DFT results

With r2SCAN, we obtain for Co_Ni (3-fold site) in AgNi2IrO6 (space group R3, no. 146) (12.5% Co doping) (remark: doubtful) a lattice constant a of 5.139 Å, a lattice constant c of 13.93 Å, a mean distance from the doped site to its 3 nearest neighbours of 1.946 Å and a change in volume per atom of 0.061 %.
With r2SCAN, we obtain for BiZnTi (space group I4/mmm, no. 139) a lattice constant a of 4.209 Å, a lattice constant c of 13.82 Å, a density of 8.745 g/cm³, a mean distance to the nearest neighbour of 2.836 Å and a shortest distance between two atoms of 2.776 Å.
With r2SCAN, we obtain for Ni6Fe3Mn (space group P21/m, no. 11) a lattice constant a of 7.863 Å, a lattice constant b of 3.582 Å, a lattice constant c of 7.973 Å, a density of 8.500 g/cm³, a mean distance to the nearest neighbour of 2.467 Å and a β of the conventional cell of 90.76 °.
In experiments on GaFe3 (Pm-3m), a = 3.679 Å (diffraction). Calculations on L12 GaFe3 with r2SCAN yield a lattice constant a of 3.641 Å.
Calculations on SnGe8Si3 (space group Pmm2, no. 25) with r2SCAN yield a lattice constant a of 4.016 Å, a lattice constant b of 4.020 Å and a lattice constant c of 17.05 Å.
With r2SCAN, we obtain for Se_As in aluminum arsenide (space group P42/mnm, no. 136) (1 of 16 replaced) a lattice constant a of 6.915 Å, a lattice constant c of 4.022 Å, a mean distance from the doped site to its 4 nearest neighbours of 2.552 Å and a change in volume per atom of 0.391 %.
Calculations on Pd2Y7S2 (space group Imm2, no. 44) with r2SCAN yield a lattice constant a of 3.846 Å, a lattice constant b of 15.10 Å, a lattice constant c of 9.379 Å, a density of 5.484 g/cm³, a mean distance to the nearest neighbour of 2.868 Å and a shortest distance between two atoms of 2.825 Å.
Calculations on Ga_Cd (site 1 of 5) in Cd5SSe4 (space group Cm, no. 8) (1 of 15 replaced) with r2SCAN yield a lattice constant a of 14.25 Å, a lattice constant b of 4.306 Å, a lattice constant c of 10.50 Å, a mean distance from the doped site to its 4 nearest neighbours of 2.492 Å and a change in volume per atom of -0.333 %.
With r2SCAN, we obtain for Hg substituting for Al (site 4 of 6) in Al6P3AsSb2 (space group P3m1) (1 in 18) a lattice constant a of 4.031 Å, a lattice constant c of 20.28 Å, a mean distance from the doped site to its 4 nearest neighbours of 2.671 Å and a change in volume per atom of 0.397 %.
When MgCu2O3 (Pmmn) is measured, a = 4, b = 9.35, c = 3.19 Å (diffraction, on the paper's own axes). With PBEsol, we obtain for MgCu2O3 (space group Pmmn) a lattice constant a of 4.018 Å, a lattice constant b of 9.332 Å and a lattice constant c of 3.188 Å.
With HSE06, we obtain for Zn3HgBe2S6 (space group C2, no. 5) a lattice constant a of 11.80 Å, a lattice constant b of 5.321 Å, a lattice constant c of 7.492 Å, a density of 4.508 g/cm³, a mean distance to the nearest neighbour of 2.205 Å and a β of the conventional cell of 108.1 °.
With r2SCAN, we obtain for Ta_Al in chalcopyrite silver aluminum selenide (space group I-42d, no. 122) (1 of 8 replaced) a lattice constant a of 6.003 Å, a lattice constant c of 11.05 Å, a mean distance from the doped site to its 4 nearest neighbours of 2.513 Å and a change in volume per atom of 1.148 %.
As measured, Ni3B (Pnma) has a density of 8.17 g/cm³ (298 K). With r2SCAN, we obtain for Ni3B (space group Cmcm) a lattice constant a of 2.722 Å, a lattice constant b of 8.090 Å, a lattice constant c of 6.643 Å, a density of 8.487 g/cm³, a mean distance to the nearest neighbour of 2.012 Å and a shortest distance between two atoms of 2.007 Å.
With r2SCAN, we obtain for VMnKF6 (space group P312, no. 149) a lattice constant a of 5.470 Å, a lattice constant c of 5.546 Å, a density of 2.993 g/cm³, a mean distance to the nearest neighbour of 2.046 Å and a shortest distance between two atoms of 1.948 Å.
With HSE06, we obtain for Ca_Ba in Sr2BaO3 (space group Immm, no. 71) (20% Ca doping) a lattice constant a of 3.701 Å, a lattice constant b of 5.236 Å, a lattice constant c of 11.13 Å, a mean distance from the doped site to its 6 nearest neighbours of 2.524 Å and a change in volume per atom of -2.611 %.
Calculations on SrAuSn2 (space group Cmcm) with r2SCAN yield a lattice constant a of 4.705 Å, a lattice constant b of 20.26 Å, a lattice constant c of 4.647 Å, a density of 7.826 g/cm³, a mean distance to the nearest neighbour of 2.930 Å and a shortest distance between two atoms of 2.675 Å.
With r2SCAN, we obtain for Nb_Hf in HfLaBa2O6 (space group C2/m, no. 12) (1 of 4 replaced) a lattice constant a of 10.62 Å, a lattice constant b of 6.135 Å, a lattice constant c of 6.211 Å, a mean distance from the doped site to its 6 nearest neighbours of 2.005 Å and a change in volume per atom of -0.675 %.
With r2SCAN, we obtain for Al_Si in AgRh2Si (space group P4/mmm, no. 123) (1 of 8 replaced) a lattice constant a of 2.880 Å, a lattice constant c of 6.800 Å, a mean distance from the doped site to its 8 nearest neighbours of 2.505 Å and a change in volume per atom of 0.273 %.
Calculations on stannite SnZnAg2Te4 with r2SCAN yield a lattice constant a of 6.280 Å and a lattice constant c of 13.05 Å.
Calculations on CuYF6 (space group R-3, no. 148) with r2SCAN yield a lattice constant a of 5.180 Å and a lattice constant c of 14.19 Å.
Calculations on Ni2SeS3 (space group P-3m1, no. 164) with r2SCAN+D3(BJ) yield a lattice constant a of 6.783 Å, a lattice constant c of 4.833 Å, a density of 5.046 g/cm³, a mean distance to the nearest neighbour of 2.267 Å and a mean spacing of the layers of 4.833 Å.
Calculations on Mg_Al (site 2 of 4) in Al4Ga2AsSb5 (space group P3m1, no. 156) (1 of 16 replaced) with r2SCAN yield a lattice constant a of 4.299 Å, a lattice constant c of 21.18 Å, a mean distance from the doped site to its 4 nearest neighbours of 2.740 Å and a change in volume per atom of 0.464 %.
In experiments on CeBr3 (P63/m), a = 7.936, c = 4.435 Å (D0_19) and the density is 5.07 g/cm³ (single crystal). With PBEsol, we obtain for cerium bromide (space group P63/m, no. 176) a lattice constant a of 7.974 Å, a lattice constant c of 4.291 Å, a density of 5.339 g/cm³, a mean distance to the nearest neighbour of 3.009 Å and a shortest distance between two atoms of 3.009 Å.
Calculations on Ta_Zr (14-fold site) in Ga2CoZr6 (space group P-62m, no. 189) (5.56% Ta doping) with r2SCAN yield a lattice constant a of 7.792 Å, a lattice constant c of 3.356 Å, a mean distance from the doped site to its 2 nearest neighbours of 2.471 Å and a change in volume per atom of -0.997 %.
As measured, HgBa2 (I4/mmm) has a = 4.2, c = 15.19 Å (Ba2Cd type). With r2SCAN, we obtain for HgBa2 (space group I4/mmm, no. 139) a lattice constant a of 4.220 Å and a lattice constant c of 15.43 Å.
Calculations on Ni2Fe3Y (space group P6/mmm, no. 191) with r2SCAN yield a lattice constant a of 4.938 Å and a lattice constant c of 4.079 Å.
When ZnAs2 (P21/c) is measured, a = 9.287, b = 7.691, c = 8.01 Å (X-ray diffraction, on the paper's own axes). Calculations on monoclinic zinc diarsenide with r2SCAN yield a lattice constant a of 9.275 Å, a lattice constant b of 7.689 Å and a lattice constant c of 8.014 Å.
Calculations on Ga4Ni3MnY2 (space group P-4m2, no. 115) with r2SCAN yield a lattice constant a of 4.013 Å and a lattice constant c of 10.27 Å.
With r2SCAN, we obtain for HfCu2Al (space group P63/mmc) a lattice constant a of 4.173 Å and a lattice constant c of 7.933 Å.
Calculations on Cu_Zn in ZnPd3O6 (space group Cmmm, no. 65) (1 of 4 replaced) with r2SCAN yield a lattice constant a of 7.126 Å, a lattice constant b of 9.901 Å, a lattice constant c of 3.106 Å, a mean distance from the doped site to its 8 nearest neighbours of 2.272 Å and a change in volume per atom of -0.093 %.
Calculations on Mn_Ni in NiPd3 (space group I4/mmm, no. 139) (1 of 8 replaced) with PBEsol yield a lattice constant a of 3.797 Å, a lattice constant c of 7.622 Å, a mean distance from the doped site to its 12 nearest neighbours of 2.696 Å and a change in volume per atom of 0.548 %.
Experiment gives KSiH3 (Pnma) a = 8.8, b = 5.416, c = 6.823 Å (diffraction, on the paper's own axes). Calculations on beta-potassium silanide with HSE06 yield a lattice constant a of 8.835 Å, a lattice constant b of 5.412 Å and a lattice constant c of 6.862 Å.